Computed values

We ran HISS on ZrFe$_{5}$B$_{2}$ in Immm, No. 71 (non-spin-polarized) (remark: doubtful: it includes the strain energy of another functional's geometry) and found that its E − E$_{FM}$ (reference started ferromagnetic) is 1869 meV per Fe atom.
We ran PET-OMAD-S (machine-learned potential) on Ta$_{11}$W in Cmmm, No. 65 and found that its bulk modulus K is 182 GPa.
We ran SevenNet-0 (machine-learned potential) on Ag$_{2}$PF$_{8}$ in C2/m, No. 12 (remark: doubtful: it includes the strain energy of another functional's geometry) and found that its formation energy is -1.88 eV per atom.
When BaPbMnO$_{4}$ in I4mm, No. 107 is calculated with HSE06, the formation energy is -1.80 eV per atom.
When LiFeF$_{6}$ in R$\bar{3}$, No. 148 is calculated with PBEsol+SOC (remark: doubtful), the hole effective mass m$_{h}$* harmonically averaged over directions is 8.673 m_e.
We ran PBEsol on MnFePtNi$_{5}$ in Amm2, No. 38 (under uniaxial strain of +3% in the [100] direction) and found that its cell parameter a is 3.668 Å, its lattice constant b is 7.089 Å, its unit cell dimension c is 7.088 Å, its theoretical density is 10.80 g cm⁻³, its mean NN distance is 2.456 Å and its minimum first-shell distance around Pt is 2.493 Å.
When TaNbBiO$_{7}$F in Amm2, No. 38 is calculated with PBEsol, the cell volume per atom is 12.7 Å³ per atom.
When MoPt$_{3}$S$_{8}$ in C2/m, No. 12 is calculated with r2SCAN+rVV10, the formation energy is -0.50 eV per atom.
When HoInSe$_{2}$ in R$\bar{3}$m, No. 166 is calculated with HISS, the net magnetic moment μ is 1.00 μB/atom.
We ran r2SCAN on Zr5NiZn4 in P4/mmm and found that its cell volume per atom is 17.9 Å³ per atom.
We ran MACE-MPA-0 (machine-learned potential) on Co$_{8}$Ag in I4/mmm, No. 139 and found that its C$_{44}$ is 114.0 GPa, its Hill-averaged Poisson ratio is 0.291, its isotropic aggregate V$_{P}$ is 5.536 km/s, its transverse elastic wave velocity in the polycrystal is 3.004 km/s and its Debye temperature Θ$_{D}$ from the average sound velocity is 439.0 K.
We ran SOGGA on FePt$_{2}$Zn in P4/mmm, No. 123 (+1.2% (001) biaxial strain) and found that its cell volume per atom is 13.7 Å³ per atom.
When AlNi$_{6}$Ga in P4/mmm, No. 123 is calculated with HSE06 (remark: doubtful: it includes the strain energy of another functional's geometry), the formation energy is -0.40 eV per atom.
We ran PBEsol on Fe5Pt2PdNi2 in P4/mmm and found that its average DOS within approximately ±0.2 eV of the Fermi level is 0.717 states/eV per atom, its degree of spin polarisation around E$_{F}$ is -48.95 % and its largest local magnetic moment (spin contribution) is 2.766 μB.
When Mg$_{2}$Mn$_{2}$S$_{3}$Se in R3m, No. 160 (lattice parameters set to Mg$_{2}$Cd$_{2}$S$_{3}$Se values) is calculated with PBEsol+DMFT, the largest screened d-shell local moment in the paramagnetic phase is 4.824 μB and the max. instantaneous d moment is 4.842 μB.
We ran MS-B86bl on ErPdAs in F$\bar{4}$3m, No. 216 and found that its formation energy is -1.13 eV per atom.
When RaSb2O6 in P-31m is calculated with HSE06, the theoretical electronic band gap is 4.60 eV.
We ran rev-vdW-DF2 on S in P2$_{1}$/c, No. 14 (+2% (010) biaxial strain) and found that its strain energy is 0.521 meV/atom and its average in-plane stress (σ$_{xx}$ + σ$_{yy}$)/2 (tensile > 0) is 0.323 GPa.
When C$_{6}$H$_{6}$S$_{6}$ in P2$_{1}$/c, No. 14 is calculated with r2SCAN+D3(BJ), the cell parameter a is 8.032 Å, the lattice constant b is 6.023 Å, the unit cell dimension c is 10.15 Å, the theoretical density is 1.882 g cm⁻³, the mean NN distance is 1.314 Å and the ∠(a, c) of the conventional cell is 103.6 °. As measured, it has a = 8.111, b = 6.146, c = 10.242 Å (293 K, X-ray diffraction, on the paper's own axes).
We ran vdW-DF-cx on TaCu$_{5}$ in P$\bar{6}$2m, No. 189 and found that its average DOS within approximately ±0.2 eV of the Fermi level is 0.430 states/eV per atom.
When Sr6Ca6SnSi5 in P-6 (-0.75% biaxial strain in the (0001) plane) is calculated with HSE06, the theoretical electronic band gap is 0.40 eV.
We ran PBEsol on PbCr$_{2}$O$_{5}$ in P2$_{1}$/m, No. 11 (remark: not the ground state) and found that its lowest ω$_{opt}$(Γ) (< 0 if imaginary) is 42.53 1/cm.
When TaCoNiPt in F$\bar{4}$3m, No. 216 is calculated with BLYP, the formation energy is -0.28 eV per atom.
We ran HSE06 on KTlI2 in R-3m (at 4 GPa) and found that its cell parameter a is 4.680 Å, its unit cell dimension c is 23.61 Å, its theoretical density is 5.530 g cm⁻³, its mean NN distance is 3.334 Å, its minimum first-shell distance around K is 3.325 Å and its longest K bond length in the first coordination shell is 3.325 Å.
We ran PET-OMat-S (machine-learned potential) on Li$_{2}$GeTe$_{3}$ in Imm2, No. 44 (remark: without LO-TO splitting) and found that its highest Γ-point phonon frequency is 324 1/cm.
We ran r2SCAN on CoPt3Fe4 in C2/m and found that its average DOS within approximately ±0.2 eV of the Fermi level is 0.835 states/eV per atom, its degree of spin polarisation around E$_{F}$ is -61.94 % and its largest local magnetic moment (spin contribution) is 3.143 μB.
We ran WC on Rb2Au6SnPb in R3m and found that its average DOS within approximately ±0.2 eV of the Fermi level is 0.177 states/eV per atom.
When MnFe5CoGe in Cm is calculated with PBEsol, the theoretical density is 8.691 g cm⁻³ and the mean NN distance is 2.404 Å.
We ran r2SCAN on Sn$_{5}$S$_{2}$SeTe$_{2}$ in I4mm, No. 107 (lattice parameters set to Ge$_{5}$S$_{2}$SeTe$_{2}$ values) and found that its reflectance R at λ = 589 nm is 64.93 %, its optical constant n at 589 nm is 4.288, its k (589 nm) is 4.576, its optical constant n at 193 nm is 1.114 and its k (193 nm) is 2.014.
When Ti$_{3}$Se$_{5}$ in C2/c, No. 15 (under uniaxial strain of +1.2% in the [010] direction) is calculated with r2SCAN, the theoretical electronic band gap is 0.00 eV.
When SrPtCuGa$_{2}$ in P4/nmm, No. 129 (+0.5% (001) biaxial strain) is calculated with PET-MAD-S 1.6 (machine-learned potential), the strain energy is 0.260 meV/atom and the average in-plane stress (σ$_{xx}$ + σ$_{yy}$)/2 (tensile > 0) is 0.419 GPa.
We ran r2SCAN on ScSb$_{2}$O$_{4}$Cl in P4/mmm, No. 123 and found that its bulk modulus K is 93 GPa.